DFT results

PtCoO2 delafossite
functional: r2SCAN+U
K_0: 262 GPa

Rh3YC in Pm-3m
functional: r²SCAN
K_0: 213 GPa

Lu2AsO2 in I4/mmm, NSP calculation
functional: r²SCAN
K_0: 88 GPa

Au3Rb2As2 in P-3m1
functional: r2SCAN+rVV10
K_0: 21 GPa

IrPt2B2 in P63/mmc
functional: r²SCAN
K_0: 253 GPa

MgBaSi2O6 in I4/mmm, NSP calculation
functional: r2SCAN+rVV10
K_0: 86 GPa

BaTeO3 in P21/m
functional: r2SCAN+rVV10
K_0: 53 GPa

Hf4H7 in P-42m, NSP calculation
functional: r²SCAN
K_0: 152 GPa

Au3Ag in Pmmn
functional: r²SCAN
K_0: 138 GPa

Sn8AgPd3 in Pm-3m
functional: r²SCAN
K_0: 81 GPa

Pd2PbO2 in C2/c, NSP calculation
functional: r²SCAN
K_0: 85 GPa

Sr2ZnO2Cl2 in I4/mmm
functional: r2SCAN+rVV10
K_0: 71 GPa

CuNiTi2 in Pmmn
functional: GGA-PBE
K_0: 131 GPa

α-GaAgO2
functional: r2SCAN+rVV10
K_0: 166 GPa
measured: bulk modulus 172 GPa (delafossite, powder, high-pressure X-ray diffraction)

SnCuPd2 in P4/mmm
functional: r²SCAN
K_0: 157 GPa

RuNiLaSi2 in I-4m2
functional: r²SCAN
K_0: 124 GPa